Ti₅SSe₈Te (space group P3m1, #156) by r2SCAN+D3(BJ) → computed band gap 0.0 eV
Co₃SiTe₄ (space group I4̄2m, #121) by GGA-PBEsol (remark: doubtful) → formation energy 0.2 eV per atom
YSn2 (space group P6/mmm) by SevenNet-0 (machine-learned potential) (remark: doubtful: it relaxed to a cell whose proportions differ from the given one's by over 8%) → elastic constant C44 12.82 GPa, Poisson's ratio (Hill average) 0.398
C₄H₈N₂O₃ (space group P2₁, #4), at a pressure of 2 GPa by MACE-MPA-0+D3(BJ) (machine-learned potential) → volume 8 Å³ per atom [observed: C4H8N2O3 (P21) at ambient pressure: volume 8.03 Å³/atom (90 K, diffraction)]
Ta₄Ti₅ (space group I4/mmm, #139) by LDA (remark: doubtful: it includes the strain energy of another functional's geometry) → formation energy 0.1 eV per atom
ScHfIrCo (space group F-43m) by PBEsol+DMFT → largest lasting moment of a d shell in the paramagnet 0.630 μB, largest instantaneous moment of a d shell 1.503 μB, mass enhancement of the quasiparticles 1.870
MoO₂ (space group Fm3̄m, #225) by OFR2 → net magnetic moment 0.7 μB per atom
C₃H₇SbO₂ (space group P1̄, #2) by r²SCAN (remark: doubtful: it includes the strain energy of another functional's geometry) → formation energy -0.3 eV per atom
BaSc₂Al₂O₇ (space group P6₃/m, #176), at a pressure of 4.5 GPa by MACE-MPA-0 (machine-learned potential) → elastic constant C44 59.80 GPa, Poisson's ratio (Hill average) 0.306, longitudinal speed of sound in a polycrystal 7.509 km/s, transverse speed of sound in a polycrystal 3.973 km/s, elastic Debye temperature 556.3 K
CaMgZn₂Se₄ (space group P1, #1) by HSE → volume 27 Å³ per atom
Mg₂SiGeP₂As₂ (space group P1, #1), P1-ordered, unlike-pair fraction 58% by mBJ → mean electron effective mass 0.62 electron masses
CsCaBiBr₆ (space group P3̄1c, #163) by HSE → energy relative to the P312 order -0.075 meV/atom
BeZn3TeS3 (space group R3m), Cm order with 50% unlike pairs by GGA-PBEsol → median energy of the optical transitions 5.687 eV, energy relative to the R3m order -0.001 meV/atom
Ag₂AuSb₄ (space group C2/m, #12), (001) in-plane biaxial strain of +0.5% by r²SCAN → density of states within about 0.2 eV of the Fermi level 0.479 states/eV per atom, energy relative to the unstrained cell -0.002 meV/atom, mean in-plane stress, positive in tension 0.117 GPa
orthorhombic perovskite BaTiO₃ by r²SCAN → volume 13 Å³ per atom [observed: volume 12.85 Å³/atom (diffraction)]
Mo₂SnC (space group R3m, #160) by r²SCAN → volume 15 Å³ per atom